Calculated properties

1. fluorite-type MgF2 [Fm-3m, No. 225]: r2SCAN volume 9.9 Å³ per atom [expt.: MgF2 (P42/mnm): volume = 10.73 Å³/atom (diffraction)]
2. Ag3Cu5O4 [Cm, No. 8], (001)-plane biaxial strain: +1.5%: PBEsol volume 14.2 Å³ per atom
3. Zr5HfCN5 [P3m1]: PET-OMAD-S (machine-learned potential) volume 11.9 Å³ per atom
4. RuNiAl4 [R-3m, No. 166], (10-10)-plane biaxial strain: +1%: PET-OMat-S (machine-learned potential) volume 16.2 Å³ per atom
5. beta-WSi2, (0001)-plane biaxial strain: +2.4%: WC volume 13.8 Å³ per atom [expt.: unstrained WSi2 (I4/mmm): volume = 13.48 Å³/atom (diffraction)]
6. Mg2Hg4S3Te3 [P3m1]: PBEsol volume 28.9 Å³ per atom
7. InAl2N3 [Cmc2_1, No. 36], uniaxial [001] strain of -1.5%: r2SCAN volume 11.8 Å³ per atom
8. RuFe [Cm, No. 8], (001)-plane biaxial strain: +1%: MACE-MPA-0 (machine-learned potential) volume 12.8 Å³ per atom
9. YP [Fm-3m]: PBE volume 22.8 Å³ per atom [expt.: volume = 22.57 Å³/atom (diffraction)]
10. LiFeP2O7 [P2_1, No. 4], (001)-plane biaxial strain: -3%: CHGNet 0.3.0 (machine-learned potential) volume 11.8 Å³ per atom [expt.: unstrained LiFeP2O7 (P21): volume = 11.51 Å³/atom (diffraction)]
11. GeWO5 [I4mm, No. 107]: PBE volume 16.6 Å³ per atom
12. CrMoC2 [P4/mmm, No. 123]: PET-OMat-S (machine-learned potential) volume 9.7 Å³ per atom
13. half-Heusler VNiAs: r2SCAN volume 14.5 Å³ per atom
14. Mn3FeNi12 [P4/mmm]: MEAM (force field) volume 11.3 Å³ per atom
15. LuLaIr6B4 [P6/mmm, No. 191]: PBEsol volume 13.4 Å³ per atom
16. PtNiCu3 [R3m], +1% biaxial strain in the (0001) plane: PET-OMat-S (machine-learned potential) volume 12.8 Å³ per atom